Calculated properties

[PBE] Hf3ZrO8 [P-4m2] (remark: doubtful): hole eff. mass (directional harmonic avg.) = 1.159 m_0
[PBEsol] CaGaGeH [P3m1] (remark: doubtful: the gap is so narrow that the bands may be inverted): electron band mass = 0.21 m_0
[r2SCAN+SOC] CdCu3O4 [Pm], at 10 GPa: theoretical E_gap = 0.0 eV
[LDA] YSc2Al2N5 [R3m], at 1.5 GPa: theoretical min. direct gap = 1.213 eV
[PBE] Tm3FeB5C2 [Cmcm]: formation enthalpy = -0.4 eV per atom
[LDA] CdZn5S3Se3 [Cm], biaxially strained by -1.5% in the (100) plane: theoretical E_gap = 1.0 eV
[PBEsol] GaN (remark: without LO-TO splitting): top zone-centre optical mode = 677 cm^-1 [measured: highest zone-centre phonon 692 cm⁻¹ (300 K, inelastic x-ray scattering)]
[PBE] PtCuAl3 [P3m1], biaxially strained by -1% in the (0001) plane: electronic DOS in a window of about ±0.2 eV centered on the Fermi energy = 0.211 states/eV per atom, E_strain = 2.554 meV/atom, mean biaxial stress (tension positive) = -2.556 GPa
[PBEsol] wurtzite AlAs [P63mc]: incompressibility = 72 GPa [measured: AlAs (zincblende, F-43m): bulk modulus 77 GPa]
[PBE] Ta3Al5 [Pmmm]: cell volume per atom = 16 Å³ per atom
[HSEsol] HgBa2CoO4 [P4/mmm], uniaxially strained by +1.5% along [100]: maximum spin magnetic moment on a single atom = 2.566 μ_B
[PBEsol] GeSi4 [R3m], +3% uniaxial strain along [11-20] (remark: doubtful: the gap is so narrow that the bands may be crossed or inverted): theoretical min. direct gap = 0.873 eV
[PW91] LaBi2AlO6 [R3] (remark: doubtful): hole eff. mass (directional harmonic avg.) = 2.450 m_0
[PBE] In2GaAlS6 [R3]: hole eff. mass (directional harmonic avg.) = 0.699 m_0
[PBEsol] wadsleyite (Mg2SiO4) [Imma], +1% uniaxial strain along [001]: maximum first-shell Mg–neighbour separation r_max = 2.145 Å, mean lateral strain ε_lat = -0.229 %
[LDA] Al3PAs2 [I-4m2]: transverse sound velocity vt of the polycrystalline aggregate = 3.580 km/s, Debye temperature ΘD from the average sound velocity = 425.5 K
[r2SCAN] Co2IrSi6 [Immm]: electronic DOS in a window of about ±0.2 eV centered on the Fermi energy = 0.310 states/eV per atom
[PBEsol] Ti2TaMoSe8 [Pmm2], +2.4% (010) biaxial strain, out-of-plane dimension fixed: electronic DOS in a window of about ±0.4 eV centered on the Fermi energy = 0.506 states/eV per atom
[PBEsol] Nb3W3C5 [Cm], +1.6% (001) biaxial strain, out-of-plane dimension fixed: electronic DOS in a window of about ±0.4 eV centered on the Fermi energy = 0.412 states/eV per atom
[rigid-ion Morse (force field)] Mg2GeSiO6 [R3]: arithmetic mean of the Voigt and Reuss shear moduli = 88.34 GPa, E_VRH = 230.1 GPa, elastic stiffness c11 = 382.2 GPa, elastic stiffness c12 = 158.6 GPa, elastic stiffness c13 = 88.73 GPa, elastic stiffness c33 = 327.3 GPa
[PBEsol] Au2CuSn3 [C2/m], -2% uniaxial strain along [010]: maximum first-shell Cu–neighbour separation r_max = 2.745 Å, mean lateral strain ε_lat = 0.817 %
[PBE] PbMgSe2 [P3m1] (remark: doubtful: it includes the strain energy of another functional's geometry): formation enthalpy = -0.8 eV per atom
[PBEsol] Y2ScInN4 [Cm], +2% biaxial strain in the (001) plane, other dimensions held: E_strain = 13.21 meV/atom, mean biaxial stress (tension positive) = 7.634 GPa
[PBEsol] InAl3P2As2 [Pmm2], biaxially strained by +1.5% in the (010) plane: cell length a = 4.066 Å, lattice constant b = 3.981 Å, c-axis length = 11.51 Å, density = 3.633 g/cm3, mean distance to the closest neighbouring atom = 2.441 Å, shortest center-to-vertex distance in the Al coordination polyhedron = 2.409 Å